Simulation summary

Crystal  Space group  Case  Functional  Remark  Result  experiment
SnSiC2  P3m1  -1.5% biaxial strain in the (0001) plane  MACE-MPA-0 (machine-learned potential)  -  lowest optical phonon at the zone centre (negative if imaginary) 159.0 cm⁻¹  -
Mo₄STe₇  -  atomically thin sheet  PW91  -  density of states within about 0.2 eV of the Fermi level 0.292 states/eV per atom  -
HfSSe  P2/m  -  PBE+D3(BJ)  -  shortest distance from S to its first shell of neighbours 2.544 Å; longest distance from S to its first shell of neighbours 2.549 Å  -
B3 AlP  -  -  HSE06  -  calculated band gap 2.37 eV  band gap 2.45 eV (300 K, indirect absorption edge)
Mg₄HfN₄  P4̄3m  -  PBE  -  calculated band gap 2.28 eV  -
GaAl₂B₃P₆  P3m1  -  PBEsol  -  shear modulus (Hill average) 71.97 GPa; Young's modulus (Hill average) 177.2 GPa; elastic constant C11 206.2 GPa; elastic constant C12 49.65 GPa; elastic constant C13 46.26 GPa  -
GaGe₂SbTe₅  P3m1  -  rVV10  without LO-TO splitting  highest zone-center phonon frequency 160 cm⁻¹  -
NbW  R-3m  -  PBEsol  -  formation energy 0.37 eV per atom  -
Mg₂AsI  R3m  -  vdW-DF  -  elastic Debye temperature 163.6 K  -
InAlAsSb  P3m1  -  PET-MAD-S 1.6 (machine-learned potential)  -  volume 28.9 Å³ per atom  -
YSc₃InN₅  R3m  -  PBE  -  bulk modulus 181 GPa  -
NiCu2Sn  P-6m2  -  PET-OMat-S (machine-learned potential)  -  lowest optical phonon at the zone centre (negative if imaginary) 91.61 cm⁻¹  -
Al₂PAs  Pm  -  PET-OMat-S+D3(BJ) (machine-learned potential)  -  lowest optical phonon at the zone centre (negative if imaginary) 65.45 cm⁻¹  -
calcite-type VBO₃  R3̄c  -  r2SCAN  -  largest spin moment on one atom 1.904 μB  -
Mg3CdO4  Pm-3m  -1% biaxial strain in the (001) plane  HSE06@PBE  -  calculated smallest direct gap 4.842 eV  -
HfTeO4  Cmmm  -  HSE06@PBE  -  calculated band gap 2.25 eV  -
BaSrRu₂O₆  P4/mmm  -  r²SCAN+rVV10  -  net magnetic moment 0.42 μB per atom  -
SnGeSe₂  -  atomically thin sheet  HSE06  doubtful: the k-points may have missed a band edge, or a crossing of bands  calculated band gap 1.32 eV  -
Ga₆P₂AsSb₃  P3m1  -  PET-MAD-S 1.6 (machine-learned potential)  -  lowest optical phonon at the zone centre (negative if imaginary) 35.15 cm⁻¹  -
TaW₂Mo₃  Pm  -0.75% uniaxial strain along [100]  PBEsol  -  volume 15.8 Å³ per atom  -
Hg3S2Se  P3m1  -  LDA  -  density 7.999 g/cm³; mean distance to the nearest neighbour 2.537 Å; lattice constant a 4.174 Å; lattice constant c 10.25 Å; mean distance from the Hg site to its 4 nearest neighbours 2.559 Å  -
WS₂  P6₃/mmc  -  GW (G0W0 from LDA)  -  calculated band gap 1.35 eV  band gap 1.35 eV (layer-type)
Sc₂BN₃  P3̄m1  -  LDA  -  formation energy -1.22 eV per atom  -
CsGeI₂Br  Pmmm  -0.8% biaxial strain in the (001) plane  PBEsol  -  volume 37.2 Å³ per atom  -
Cd3ZnTe2Se2  Cmm2  -  LDA  -  hole mass (harmonic mean over directions) 0.128 m_e  -
BiSbTe₃  -  atomically thin sheet  r2SCAN  doubtful  electron affinity 4.38 eV  -
CoPt2NiGe4  Pm  -1.6% uniaxial strain along [100]  PBEsol  -  density of states within about 0.2 eV of the Fermi level 0.378 states/eV per atom; energy relative to the unstrained cell 1.826 meV/atom; uniaxial stress, positive in tension -2.379 GPa  -
YGaO₃  I4/mcm  at 9 GPa  PBE  -  calculated smallest direct gap 3.507 eV  -
MgTe  F4̄3m  -  PBEsol+D3(BJ)  -  calculated band gap 2.61 eV  band gap 3.6 eV
WP  P6̄m2  -  PBEsol  -  bulk modulus 258 GPa  -
CsRbPdIBr₅  Imm2  -  HSE06@PBE  -  calculated smallest direct gap 1.205 eV  -
TaAl₂  Cmmm  -  PBEsol  -  density 8.221 g/cm³; mean distance to the nearest neighbour 2.720 Å; lattice constant a 3.903 Å; lattice constant b 12.25 Å; lattice constant c 3.970 Å; mean distance from the Ta site to its 12 nearest neighbours 2.830 Å  -